Sc2InN3 (I4/mmm), Si substituting for N (next to 4 In and 2 Sc), 1 in 15
functional: PBE
a-axis lattice constant: 3.283 Å
unit cell dimension c: 14.22 Å
doped-site bond distance d_avg, averaged over the 6 nearest neighbours: 2.520 Å
change in cell volume per atom: 5.848 %

B20 RuGe (001), 7.3 Å thick film
functional: rev-vdW-DF2
WF: 4.90 eV

PdPtS2 (palladium platinum sulfide) (#10)
functional: PBE
formation energy: -0.40 eV atom⁻¹

ordered CdS0.5Se0.5 (#156), V_S^{×}, 36-site supercell, all Δμ = 0 relative to the elemental phases
functional: PET-OMAD-S (machine-learned potential)
formation enthalpy: 2.76 eV

GeO2 (001) (#141), 13.7 Å thick film
functional: PBE
E_surf: 1.76 J/m^2

TaNbO5 (tantalum niobium oxide) (#11), (010) surface plane, 5.7 Å thick film
functional: HSE06@PBE
calculated band gap: 4.39 eV

TiNiGe2 (titanium nickel germanide) (#31), (100) surface plane, 3.9 Å thick film
functional: PBEsol
N(E) within ~0.2 eV of EF: 0.635 states/eV per atom

SrCuSb (strontium copper antimonide) (#194), (11-20) surface plane, 4.5 Å thick film
functional: r2SCAN
ionisation energy: 3.95 eV

In2Ga3AlP6 (indium gallium aluminum phosphide) (#1), V_In^{×} (site 2 of 2), 24-site supercell, all Δμ = 0 relative to the elemental phases
functional: PBE
remark: doubtful
formation enthalpy: 3.80 eV

HfMoN2 (hafnium molybdenum nitride) (#187), (11-20) surface plane, 7.2 Å thick film
functional: r2SCAN
WF: 3.14 eV

BiBr3 (C2/m)
functional: LDA
calculated lowest direct band-gap energy E_dir: 2.556 eV

intermetallic CuAl2 (010) (#65), 17.4 Å thick film
functional: PBEsol
N(E) within ~0.2 eV of EF: 0.343 states/eV per atom

CsRbPtCl6 (cesium rubidium platinum chloride) (#216), (110) surface plane, 11.0 Å thick film
functional: PET-OMat-S (machine-learned potential)
E_surf: 0.08 J/m^2

AlPb2NbO6 (aluminum lead niobium oxide) (#25), N_O (site 4 of 5), doped with 8.33% nitrogen
functional: rSCAN
M_tot per cell: 1 μ_B
largest single-site spin moment (m_max): 0.517 μ_B

Mg2ZnO3 (magnesium zinc oxide) (#36)
functional: MACE-MPA-0 (machine-learned potential)
mixing energy relative to ZnO and MgO in the P63mc structure: -9.195 meV atom⁻¹

NbWMo2S8 (niobium tungsten molybdenum sulfide) (#25), V_S^{×} (next to 2 Mo and 1 Nb), 24-site supercell, all Δμ = 0 relative to the elemental phases
functional: optB88-vdW
remark: doubtful: it includes the strain energy of another functional's geometry
formation enthalpy: 2.85 eV

MoSi2C3 (#156), P_Si (site 2 of 4), 1 out of 16
functional: PET-OMat-S (machine-learned potential)
substitutional energy: 0.28 eV

PdSe2 (palladium selenide) (#205), (001) surface plane, 12.5 Å thick film
functional: rev-vdW-DF2
WF: 5.09 eV
experiment: PdSe2 (puckered pentagonal layered, Pbca): work function = 4.88 eV (film, 20 layers, Kelvin probe force microscopy)

M'-type YTaO4 (010), 11.1 Å thick film
functional: HSE06@PBE
calculated band gap: 6.01 eV
experiment: YTaO4 (P2/c): optical gap = 5.1 eV (at an unstated temperature, from absorption and luminescence, on a powder)

ordered InTe0.5Se0.5 (#8), isolated sheet, 1L nanosheet
functional: r²SCAN+D3(BJ)
mean nearest-neighbour (NN) spacing: 2.700 Å
distance between the outermost atomic planes: 5.715 Å
a-axis lattice constant: 4.171 Å
lattice constant b: 7.188 Å

B27 TiSi, Nb_Ti, doped with 6.25% niobium
functional: PBE
remark: doubtful: the average over energy may be far from the value at the Fermi level itself, and can even change the other way
N(E) within ~0.4 eV of EF: 0.422 states/eV per atom

ordered Sn0.5Ge0.5 (100) (#51), 10.8 Å layer with hydrogen surface passivation
functional: PBEsol
calculated band gap: 0.40 eV

TaSiAs (P4/nmm)
functional: PBE
N(E) within ~0.4 eV of EF: 0.240 states/eV per atom

HfPtS4 (P2/m)
functional: PBE+D3(BJ)
average spacing between neighboring layers: 5.630 Å

Ga2O3 (gallium oxide), slab model of the (100) surface, t ≈ 12 Å, outermost Ga atoms replaced with Al
functional: PBEsol+D3(BJ)
electron affinity: 4.25 eV

TiGeSi (C2/c)
functional: PBE
N(E) within ~0.4 eV of EF: 0.373 states/eV per atom

ZrWN2 (zirconium tungsten nitride) (#187), B_N (next to 3 W and 2 Zr), 1 out of 16
functional: PET-OMat-S (machine-learned potential)
substitutional energy: 1.22 eV

MgSeO (#146), N_O (site 2 of 2), 1 out of 8
functional: PBEsol
remark: doubtful: the moment doesn't fit the electron count, so bands are partly filled on this k-mesh
M_tot per cell: 0.880 μ_B
largest single-site spin moment (m_max): 0.172 μ_B

Ga2SbBi (#160), Te_Bi, doped with 14.3% tellurium
functional: PBE
a-axis lattice constant: 4.478 Å
unit cell dimension c: 22.05 Å
doped-site bond distance d_avg, averaged over the 4 nearest neighbours: 2.803 Å
change in cell volume per atom: 0.558 %

ordered RuGe0.5Si0.5 (100) (#4), 14.4 Å thick film
functional: PBEsol
remark: doubtful: it includes the strain energy of another functional's geometry
E_surf: 2.08 J/m^2

W2MoGeSi5 (010) (#8), 4.6 Å thick film
functional: PBEsol
E_surf: 2.32 J/m^2

HfGe2Si3N8 (#8)
functional: LDA
remark: doubtful: it includes the strain energy of another functional's geometry
mixing energy relative to Ge3Si3N8 and Hf3Si3N8 in the Imm2 structure: 68.55 meV atom⁻¹